First-principles data

B3PW91 predicts that Al2 As3 B1 in P3m1, No. 156 (+2% (0001) biaxial strain) has a calculated bandgap energy of 1.4 eV.
optB88-vdW gives wurtz-stannite copper zinc silicon sulfide a calculated bandgap energy of 1.3 eV. As measured, it has a band gap of 3.25 eV (orthorhombic, wurtzite-derived).
HSE06 gives Ga2 Ge2 O7 in C2/m, No. 12 a calculated bandgap energy of 4.5 eV.
PBEsol+DMFT gives Ir2 Mn1 in Cmmm, No. 65 a calculated bandgap energy of 0.0 eV.
HSE06 gives Mg1 Sn1 V1 in P4/nmm, No. 129 (P = 4 GPa) a calculated bandgap energy of 0.0 eV.
HISS+SOC predicts that CsRb5C2O6F2 in Pm has a calculated bandgap energy of 5.9 eV.
BEEF-vdW gives Al2 Rh1 Ti1 in P-6m2, No. 187 (cell parameters taken from TiAgAl2) a calculated bandgap energy of 0.0 eV.
GW (G0W0 from PBEsol) predicts that Ag1 F2 Na1 in C2/m, No. 12 has a calculated bandgap energy of 4.0 eV.
HISS+SOC predicts that Cd4 Hg3 S6 Se1 in R3m, No. 160 (P = 4 GPa) has a calculated bandgap energy of 1.0 eV.
evGW0@r²SCAN gives magnesium gallium selenide in P-42m, No. 111 a calculated bandgap energy of 2.8 eV. Measurements on MgGa2Se4 (defect chalcopyrite-like, tetragonal, I-4) find a band gap of 2.96 eV (powder, 300 K, UV-Vis-NIR diffuse reflectance).
GW (G0W0 from r²SCAN) predicts that Ag1 Al1 Hg2 Te4 in I-42m, No. 121 has a calculated bandgap energy of 0.9 eV.
r2SCAN gives Ni5Al2 in R-3m a calculated bandgap energy of 0.0 eV.
HISS gives iridium monoboride in Immm, No. 71 a calculated bandgap energy of 0.0 eV.
HSE12s predicts that Al5C3N in P63mc (-1.5% biaxial strain in the (10-10) plane) has a calculated bandgap energy of 1.4 eV. When unstrained Al5C3N (alloy, P63/mmc) is measured, the band gap is 2.2 eV.
HSE06 predicts that Ag1 Al6 Ti1 in P4/mmm, No. 123 has a calculated bandgap energy of 0.0 eV.
DD-RSH-CAM gives Bi2 Ga1 S6 Sc1 in Pm, No. 6 a calculated bandgap energy of 1.6 eV.